Simulation summary

Q: What does PBEsol give for a neutral vacant Zn site (site 5 of 5) in Zn₅MgO₆ in No. 156 (36-atom cell, from the pure elements)?
A: The defect formation energy is 5.60 eV.

Q: What does PBEsol give for InGa3B2P6 in C2?
A: The longitudinal speed of sound in a polycrystal is 6.652 km/s, the transverse speed of sound in a polycrystal is 3.905 km/s and the elastic Debye temperature is 496.8 K.

Q: What does PBEsol give for W2Re in Fmmm?
A: The volume is 15.4 Å³/atom.

Experimentally, bulk BiSb3Te6 (alloy, R-3m) has a band gap of 0.17 eV (FTIR absorption edge).
Task: estimate the RPBE+D3 result for a sheet of BiSb3Te6 in Pm (1 layer).
Answer: calculated smallest direct gap 0.957 eV